First-principles data

Formula & Space group & Case & Theory & Remark & Result & experiment \\
\hline
C1 Si1 & P63/mmc & (10-10) facet, 7.4 Å film & MACE-MPA-0 (machine-learned potential) & - & surface energy 1.7 J/m² & C1 Si1 (phase not stated): mean surface energy 2.8 J/m² (ceramic) \\
Cl1 I5 Rb2 Sn1 & I4mm & - & AM05 & - & volume 44 Å³ per atom & - \\
ordered Mg0.5Zn0.5O & Pmmn & (010) facet, 6.4 Å film & HSE06@PBE & - & computed smallest direct gap 4.012 eV & Mg0.5Zn0.5O (alloy, P63mc): band gap 4.5 eV (film) \\
ZrTi2N3 & Immm & (010) surface, 8.8 Å film & PET-OMat-S (machine-learned potential) & - & surface energy 1.1 J/m² & - \\
Co1 Pd1 & R-3m & (11-20) facet, 5.4 Å film & LDA & doubtful: it includes the strain energy of another functional's geometry & surface energy 2.5 J/m² & - \\
β-MnB & - & (001) facet, 4.1 Å film & PBE & doubtful & surface energy 3.0 J/m² & - \\
Cr1 F6 K1 Rb1 & F-43m & - & PBEsol & - & formation energy -2.7 eV per atom & - \\
ordered InP0.8As0.2 & R3m & P-site S (S_P) (site 1 of 4), 1 in 16 & LDA & - & computed gap between filled and empty levels 0.000 eV & - \\
C1 N1 Nb1 W1 & P3m1 & - & PBE & - & lattice constant a 2.963 Å; lattice constant c 5.573 Å & - \\
ordered InSe0.75S0.25 & C2/m & In-site Pb (Pb_In) (site 4 of 4), 6.25% Pb & PBE+D3(BJ) & - & lattice constant a 34.01 Å; lattice constant b 4.014 Å; lattice constant c 6.967 Å; mean distance from the doped site to its 4 nearest neighbours 2.837 Å; change in volume per atom 1.321 % & - \\
c-BAs & - & - & PBE & - & static dielectric constant 10 & - \\
Co1 Ge1 Ni1 Si1 & P21/m & (001) facet, 11.7 Å film & PBEsol & - & density of states within about 0.2 eV of the Fermi level 0.610 states/eV per atom & - \\
ordered Zr0.5Ti0.5N & P4/mmm & (110) facet, 11.0 Å film & PBEsol & - & mean distance to the nearest neighbour 2.143 Å; distance between the film's outermost nuclei 8.946 Å; shortest distance between two atoms 2.036 Å & - \\
ordered Ga0.2Al0.8Sb & Imm2 & (100) facet, 8.7 Å film & PBEsol & - & ionization energy 4.8 eV & - \\
LiSr3CaGaAs4 & Cm & - & PET-OMat-S (machine-learned potential) & - & formation energy -1.0 eV per atom & - \\
ordered GaSe0.5S0.5 & R3m & - & HSE06@PBE & - & computed smallest direct gap 1.870 eV & - \\